[DFT (LDA)] Sn2PtTe6 (P-3m1): calculated band gap = 0.00 eV
[MACE-MPA-0 (machine-learned potential)] ordered ThNBr0.5Cl0.5 (P21/m), biaxially strained by -1.5% in the (001) plane: volume = 20.3 Å³ per atom
[LAK] nickel monoantimonide (NiSb) (F-43m) (remark: doubtful: it includes the strain energy of another functional's geometry): energy relative to the P63/mmc structure = 375.6 meV/atom
[DFT-HSE06] In3P2As (I-4m2): calculated smallest direct gap = 1.022 eV
[DFT-PBEsol] CoAg2Cu (P2/m), in the CoNi2Cu lattice: density of states within about 0.2 eV of the Fermi level = 0.582 states/eV per atom, mean Fermi velocity = 4.272 10⁵ m/s, spin polarisation near the Fermi level = -46.43 %, largest spin moment on one atom = 1.141 μB, Drude plasma energy (mean over directions) = 6.571 eV, resistivity times mean free path, ρλ (mean over directions) = 7.968 10⁻¹⁶ Ω m²
[DFT-PBEsol] γ-TiCu (P4/nmm), under an applied pressure of 6 GPa: density of states within about 0.2 eV of the Fermi level = 0.577 states/eV per atom, mean Fermi velocity = 4.083 10⁵ m/s
[WC] body-centered cubic elemental tin: volume = 26.2 Å³ per atom [experimental value: Sn (I41/amd): volume 27.05 Å³/atom (diffraction)]
[DFT-PBEsol] SrYCo4C4 (F222): volume = 11.2 Å³ per atom